DFT results

formula	symmetry	system	functional	result	observed
ThTaO4Cl	C2/m	-	HSE06	calculated least direct gap 5.66 eV	-
Sn2(BF4)F3	Ccc2	-	r2SCAN+rVV10	net magnetic moment 0.00 μB/atom	-
MgCoF6	P21/c	-	r2SCAN+U	calculated band gap 1.91 eV	-
FeSeCl7	P1	-	r2SCAN+rVV10	net magnetic moment 0.00 μB/atom	-
Li2BeGe	F-43m	-	r²SCAN	net magnetic moment 0.00 μB/atom	-
SrMgS2	P63mc	-	r2SCAN+rVV10	formation energy -1.91 eV/atom	-
Mn2SnS4	Cmmm	-	a study of an altermagnet's splitting in HSE06 (with r2SCAN's k-mesh correction)	mean altermagnetic splitting in HSE06 0.083 eV	-
rock-salt CaTe	Fm-3m	-	r2SCAN+rVV10	formation energy -1.93 eV/atom	formation enthalpy -272.1 kJ/mol
Rh2CrSn	Fm-3m	-	r²SCAN	shear modulus 59 GPa; Young's modulus 159 GPa	-
FeTiI4	P-3m1	double counting: fixed, kelvin: 600	PBEsol+DMFT at 600 K with a fixed double counting, paramagnetic	paramagnet's largest lasting local moment along one axis by DMFT 3.5 μB; largest instantaneous local moment along one axis by DMFT 3.58 μB	-
AgFeOF2	Imma	-	r²SCAN	formation energy -1.69 eV/atom	-
pyrite-type CdSe2	Pa-3	-	HSE06	calculated least direct gap 1.68 eV	-
LaCu3Ga4O12	C2/m	-	r²SCAN	net magnetic moment 0.00 μB/atom	-
LaYRu3Si3	P4/nmm	-	r²SCAN	formation energy -0.92 eV/atom	-
ZnTc2O6	P42/mnm	-	r²SCAN	volume 10.8 Å³/atom	-
Na2BeSi5O12	I-4	-	r²SCAN	formation energy -2.89 eV/atom	-
potassium auride	F-43m	-	PBE	volume 55.3 Å³/atom	-
Sr2MnReO6	I4/mmm	-	r²SCAN	largest atomic moment 3.16 μB; size of the spin polarisation at Fermi level 76 %; lead of parallel spins over the best other order 50 meV per magnetic atom	-
half-Heusler HfPtSn	-	-	r2SCAN+rVV10	volume 21.1 Å³/atom	volume 20.94 Å³/atom (diffraction)
elpasolite (NH4)2NaCrF6	-	-	r²SCAN	largest atomic moment 2.38 μB; magnetisation 0.23 T; lead of parallel spins over the best other order 0.0 meV per magnetic atom	-
BaC4	Cmcm	-	r²SCAN	formation energy 0.10 eV/atom	-
potassium hexafluorophosphate	P4/nmm	-	r2SCAN+rVV10	net magnetic moment 0.00 μB/atom	-
Y2Mg3Sb4	P-3m1	-	r²SCAN	density 4.63 g/cm³; energy above competing phases 51 meV/atom; cohesive energy 3.48 eV/atom	-
CrVBO4	Pnma	-	r²SCAN	largest atomic moment 2.41 μB; magnetisation 0.00 T; lead of parallel spins over the best other order -99 meV per magnetic atom	-
Ba2LuRuO6	Fm-3m	-	r²SCAN	formation energy -2.76 eV/atom	-
Te6ICl2	Cm	-	r2SCAN+rVV10	formation energy -0.23 eV/atom	-
NiSnO2(OH)2	P21	-	LDA	formation energy -1.43 eV/atom	-
GdIBr	R3m	-	r2SCAN+rVV10	formation energy -1.74 eV/atom	-
Mg3Zn3Sb4	P3m1	-	r²SCAN	net magnetic moment 0.00 μB/atom	-
B20 ruthenium monosilicide	-	-	HSE06	calculated band gap 0.75 eV	band gap 0.31 eV (activated resistivity)
LiBeBO3	Cc	-	G0W0 with the Bethe-Salpeter equation (from r2SCAN)	energy of the lowest direct exciton by G0W0 and the Bethe-Salpeter equation 10.61 eV; calculated binding energy of the exciton that the optical gap counts 0.99 eV	-
Lu2Co17	R-3m	-	r²SCAN	largest atomic moment 1.96 μB; magnetisation 1.43 T; size of the spin polarisation at Fermi level 63 %; lead of parallel spins over the best other order 101 meV per magnetic atom	Lu2Co17 (Th2Ni17 type, P63/mmc): saturation magnetisation 1.32 T (4.2 K)